DFT results

Crystal; Space group; System; experiment; Functional; Remark; Magnetic moment [Bohr magnetons per atom]
ZnMnO2; P-6m2; -; -; WC; not the ground state; 1.2
AuTi; -; slab cut parallel to the (110) plane, ≈7 Å thick, Au → Pt substitution at the outermost Au sites; -; r2SCAN; -; 0.3
NiCo (10-10); R-3m; slab thickness = 4.9 Å; -; PBEsol; -; 1.2
PdNi; R-3m; (10-11) surface, 7.0 Å film; -; r2SCAN; -; 0.6
AlAgPtCo (1 1 0); F-43m; slab thickness = 8.6 Å; -; PBEsol; doubtful; 0.3
Nb2CrCN2; Immm; -; -; PBE; -; 0.4
VHf3O8; C2/m; -; -; r2SCAN; -; 0.1
NiMnCl2I2; Cm; atomically thin sheet, 2L; -; LDA; -; 1.1
EuAl4; I4/mmm; -; saturation moment per atom = 1.4 μB (tetragonal BaAl4-type, single crystal, 1.8 K, magnetisation isotherms up to 7 T); LDA; -; 1.4
MnFeNi2; Pmmm; (110) surface, 8.3 Å film; -; PBE; -; 2.0
γ′-Co3Ti (1 1 1); -; slab thickness = 8.2 Å; -; PBEsol; -; 0.7
Cu3Au-type Pt3V (1 1 1); -; slab thickness = 13.6 Å; -; PBEsol; -; 0.3